cubic YAuCu$_4$ (F-43m, #216) / DFT (PBEsol) / shear modulus (Hill average) 43.89 GPa / Young's modulus (Hill average) 119.0 GPa / elastic constant C11 196.4 GPa / elastic constant C12 107.3 GPa / elastic constant C44 43.45 GPa / Poisson's ratio (Hill average) 0.355
monoclinic W$_6$Mn$_{11}$C$_5$ (C2/m, #12) / DFT (PBE) / volume 10.8 Å³/atom
tetragonal MnNi$_4$Ge$_6$ (I-42m, #121) / DFT (r2SCAN) / elastic constant C13 74.19 GPa / elastic constant C33 211.4 GPa / elastic constant C44 40.68 GPa / largest spin moment on one atom 4.246 μB / Poisson's ratio (Hill average) 0.358 / longitudinal speed of sound in a polycrystal 4.810 km/s
rhombohedral CuInSi$_2$O$_6$ (R3, #146), +1% biaxial (0001) strain at constant perpendicular cell length / M06-SX / calculated smallest direct gap 3.079 eV
orthorhombic NbMoPtNi (Pmmm, #47) / WC / density of states within about 0.2 eV of the Fermi level 0.810 states/eV per atom / mean Fermi velocity 3.731 10⁵ m/s
orthorhombic Ca$_2$Pt$_2$Zn (Immm, #71) / DFT (r2SCAN) / lattice constant a 4.219 Å / lattice constant b 5.688 Å / lattice constant c 8.690 Å / density 8.531 g/cm³ / mean distance to the nearest neighbour 2.749 Å
monoclinic In$_2$Ga$_4$TeS$_3$Se$_2$ (Cm, #8), applied [010]–[001] shear of +4.5% / GLLB-SC / mean electron mass 0.30 m_e
orthorhombic copper cadmium tin selenide (Pmm2, #25) / PET-OMat-S (machine-learned potential) / volume 25.5 Å³/atom; vs experimental value: Cu2CdSnSe4 (I-42m): volume = 24.26 Å³/atom (diffraction)